First-principles data

Task: estimate the hybrid DFT (HSE06) result for orthorhombic Cu3Ir in Pmmm, orthorhombic (remark: without LO-TO splitting).
Answer: top zone-centre optical mode 217 cm⁻¹

Task: estimate the DFT (r2SCAN) result for LaNiAs in P63/mmc.
Answer: minimum optical phonon frequency ω_min at the Γ point (imaginary modes negative) 78.10 cm⁻¹

Task: estimate the DFT (r2SCAN) result for orthorhombic elemental tin in Cmcm, orthorhombic.
Answer: minimum optical phonon frequency ω_min at the Γ point (imaginary modes negative) 18.37 cm⁻¹, lattice thermal conductivity (κ_xx + κ_yy + κ_zz)/3 at 300 K 7.749 W/(m·K) and mean phonon thermal conductivity κ_ph at 300 K, excluding phonon-isotope scattering 7.961 W/(m·K)
In the lab, Sn (β (white), I41/amd) shows a thermal conductivity of 62.8 W/(m K) (293 K).

Q: What does DFT (PBEsol) give for hexagonal dihafnium sulfide in P63/mmc, hexagonal ([11-20] axis strained uniaxially by -1.2%)?
A: The average volume per atom is 18.8 Å3/atom.

Task: estimate the DFT (r2SCAN) result for trigonal NbHfSi2C4 in P3m1, trigonal.
Answer: near-Fermi-level density of states (DOS, window half-width ≈ 0.2 eV) 0.361 states/eV per atom

Task: estimate the r²SCAN+rVV10 result for orthorhombic manganese metagermanate in Pmma, orthorhombic (remark: not the ground state).
Answer: average volume per atom 12.1 Å3/atom
As measured, MnGeO3 (Pbca) has a volume of 12.07 Å³/atom (diffraction).

Task: estimate the DFT (r2SCAN) result for rhombohedral RuFrCl6 in R-3, rhombohedral (remark: not the ground state).
Answer: bulk modulus B 11 GPa

Task: estimate the DFT-LDA result for monoclinic AgYSSe in P21, monoclinic.
Answer: theoretical E_g (direct) 0.902 eV

Q: What does DFT (PBEsol) give for tetragonal GaHf2Sb3 in P-4m2, tetragonal (P = 4.5 GPa)?
A: The average volume per atom is 20.7 Å3/atom.

Q: What does r²SCAN+rVV10 give for orthorhombic CoW in Pmma, orthorhombic?
A: The near-Fermi-level density of states (DOS, window half-width ≈ 0.4 eV) is 0.827 states/eV per atom.

Q: What does AM05 give for Sc2BiS in C2/m?
A: The average volume per atom is 21.3 Å3/atom.

Q: What does r²SCAN+SOC give for trigonal SnTi2S5Se in P3m1, trigonal (remark: doubtful: it includes the strain energy of another functional's geometry)?
A: The formation energy is -1.13 eV per atom.

Q: What does optB88-vdW give for tetragonal Au2RhSc in P4/mmm, tetragonal?
A: The average volume per atom is 16.9 Å3/atom.

Q: What does DFT (PBEsol) give for tetragonal In2CoSc3 in P4/mmm, tetragonal ((110) biaxial strain, ε = -2.4%) (remark: without LO-TO splitting)?
A: The top zone-centre optical mode is 279 cm⁻¹.

Q: What does hybrid DFT (HSE06) give for Ta3C2 in R-3c?
A: The formation energy is -0.72 eV per atom.

Task: estimate the DFT (r2SCAN) result for AgCoSe2 in I-42d.
Answer: average volume per atom 22.9 Å3/atom

Task: estimate the DFT (PBEsol) result for orthorhombic SnAgScS3 in Cmc21, orthorhombic.
Answer: transverse elastic wave velocity in the polycrystal 2.150 km s⁻¹ and θ_D from the mean sound velocity 256.6 K

Task: estimate the hybrid DFT (HSE06) result for tetragonal GaZnMgAgS4 in I-4, tetragonal.
Answer: formation energy -0.93 eV per atom

Q: What does GFN1-xTB (tight binding) give for rhombohedral HfSi3CGe3 in R3m, rhombohedral?
A: The elastic tensor component C33 is 142.4 GPa, the elastic tensor component C44 is 23.13 GPa, the ν_VRH is 0.326, the longitudinal wave velocity of the polycrystalline aggregate is 5.059 km s⁻¹, the transverse elastic wave velocity in the polycrystal is 2.571 km s⁻¹ and the θ_D from the mean sound velocity is 310.7 K.

Q: What does PBEsol+U give for monoclinic AlPbAgTe3 in Cm, monoclinic (remark: doubtful)?
A: The orientationally averaged effective hole mass (harmonic average) is 0.689 m_0.

Task: estimate the DFT (r2SCAN) result for tetragonal VRb2KO4 in I-42m, tetragonal (P = 2.5 GPa).
Answer: minimum optical phonon frequency ω_min at the Γ point (imaginary modes negative) 23.70 cm⁻¹, orientationally averaged electronic relative permittivity ε_r,∞ 2.718, orientationally averaged refractive index in the long-wavelength limit 1.649 and birefringence (n_e − n_o) -0.015

Q: What does EV93 give for monoclinic Al2K2P2S in C2/m, monoclinic (remark: doubtful)?
A: The effective mass of electrons is 0.40 m_0.

Task: estimate the hybrid DFT (HSE06) result for triclinic HgAg2GeTeSSe2 in P1, triclinic (remark: doubtful: it includes the strain energy of another functional's geometry).
Answer: ΔE_mix vs. C2 Ag2HgGeS2Se2 and C2 Ag2HgGeTe2Se2 7.623 meV/atom

Q: What does hybrid DFT (HSE06) give for trigonal Sn3TiC4 in P3m1, trigonal?
A: The theoretical E_g (direct) is 2.552 eV.